Simulation summary

compound	space group	system	functional	remark	result	measured
Al3P2As	No. 25	-	DFT-LDA	-	theoretical Eg 1.18 eV	-
ZnMg4O5	No. 166	-	AM05	-	atomic volume 9.5 Å³/atom	-
Ge3Si7	No. 160	-	Tersoff (force field)	without LO-TO splitting	top zone-centre optical mode 520 cm^-1	Ge3Si7 (alloy, Fd-3m): highest zone-centre phonon = 499 cm⁻¹ (film, Raman)
NaCsS2	No. 44	-	DFT-LDA	-	heat of formation -0.89 eV/atom	-
AlCuMg	No. 74	-	HSE06 hybrid DFT	-	minimum optical phonon frequency ω_min at the Γ point (imaginary modes negative) 97.16 cm^-1	-
PtSrGe3	No. 107	+1.2% strain applied along the [001] axis	WC	-	theoretical Eg 0.00 eV	unstrained PtSrGe3 (BaNiSn3 type, I4mm): band gap = 0 eV (a metal, no gap)
MgCrO4	Cmcm	-	DFT (PBEsol)	-	heat of formation -2.19 eV/atom	MgCrO4 (phase not stated): formation enthalpy = -2.3 eV/atom
HgAsP	No. 156	-	DFT (PBEsol)	-	G_VRH 9.53 GPa; Young's modulus (Voigt–Reuss–Hill average) 24.59 GPa; single-crystal elastic constant C11 90.81 GPa; single-crystal elastic constant C12 21.14 GPa; single-crystal elastic constant C13 15.26 GPa; single-crystal elastic constant C33 8.00 GPa	-